{"formula": "O₁₂SnV₄", "sg": "C2, no. 5", "xc": "DFT-HSE06", "computed E_g (direct) [eV]": 4.34, "computed band-gap energy (incl. SOC) [eV]": 4.23, "computed direct gap E_g,dir with spin-orbit coupling included [eV]": 4.33}
{"formula": "K2AtBr5", "sg": "P-1", "xc": "DFT-HSE06", "computed E_g (direct) [eV]": 2.48, "computed band-gap energy (incl. SOC) [eV]": 1.94, "computed direct gap E_g,dir with spin-orbit coupling included [eV]": 1.99}
{"formula": "HgMg₃O₄", "sg": "Pmn2₁, no. 31", "xc": "GW (G0W0@r²SCAN)", "computed E_g (direct) [eV]": 3.33, "quasiparticle weight at the valence band maximum": 0.74, "Z factor at the conduction band edge": 0.80, "computed band-gap energy (incl. SOC) [eV]": 3.19, "computed direct gap E_g,dir with spin-orbit coupling included [eV]": 3.31}
{"formula": "Li₃NaO₁₂Pa₄", "sg": "Im-3, no. 204", "xc": "DFT-HSE06", "computed E_g (direct) [eV]": 5.03, "computed band-gap energy (incl. SOC) [eV]": 4.52, "computed direct gap E_g,dir with spin-orbit coupling included [eV]": 4.58}
{"formula": "CCsNSe", "sg": "Pnma, no. 62", "xc": "DFT-HSE06", "computed E_g (direct) [eV]": 4.93, "computed band-gap energy (incl. SOC) [eV]": 4.92}
{"formula": "CaNi2RuO6", "sg": "R3", "xc": "DFT-HSE06", "computed E_g (direct) [eV]": 1.88}
{"formula": "BaICl", "sg": "Pnma", "xc": "DFT-HSE06", "computed E_g (direct) [eV]": 4.65, "computed band-gap energy (incl. SOC) [eV]": 4.40, "computed direct gap E_g,dir with spin-orbit coupling included [eV]": 4.40}
{"formula": "CuInLa₂Se₅", "sg": "Pnma, no. 62", "xc": "DFT-HSE06", "computed E_g (direct) [eV]": 1.33, "computed band-gap energy (incl. SOC) [eV]": 1.31}
{"formula": "Tl2PaI2Cl4", "sg": "C2/m", "xc": "DFT-HSE06", "computed E_g (direct) [eV]": 3.10}
{"formula": "BP", "sg": "R-3m", "xc": "DFT-HSE06", "computed E_g (direct) [eV]": 3.32, "computed band-gap energy (incl. SOC) [eV]": 1.48, "experiment": "BP (F-43m): smallest direct gap 4.25 eV (film, photo- and electroreflectance); BP (zinc blende, F-43m): band gap 2.0 eV"}
{"formula": "DyPSeS3", "sg": "P-1", "xc": "DFT-HSE06", "remark": "4f levels left out", "computed E_g (direct) [eV]": 2.92}
{"formula": "BaMn2P2", "sg": "I4/mmm", "xc": "GW (G0W0@r²SCAN)", "computed E_g (direct) [eV]": 0.82, "computed band-gap energy (incl. SOC) [eV]": 0.53, "quasiparticle weight at the valence band maximum": 0.69, "Z factor at the conduction band edge": 0.74}
{"formula": "F₄K₃Tl", "sg": "I4/mmm, no. 139", "xc": "DFT-HSE06", "computed E_g (direct) [eV]": 5.38, "computed band-gap energy (incl. SOC) [eV]": 4.67, "computed direct gap E_g,dir with spin-orbit coupling included [eV]": 4.67}
{"formula": "Cl₆In₂MnSn", "sg": "R-3, no. 148", "xc": "r²SCAN+U+rVV10", "computed E_g (direct) [eV]": 2.80, "computed band-gap energy (incl. SOC) [eV]": 2.65}
{"formula": "Cs4Re6S13", "sg": "C2/c", "xc": "DFT-HSE06", "computed E_g (direct) [eV]": 2.20, "computed band-gap energy (incl. SOC) [eV]": 2.13, "computed direct gap E_g,dir with spin-orbit coupling included [eV]": 2.13}
{"formula": "UTeS", "sg": "Pnma", "xc": "DFT-HSE06", "computed E_g (direct) [eV]": 0.43}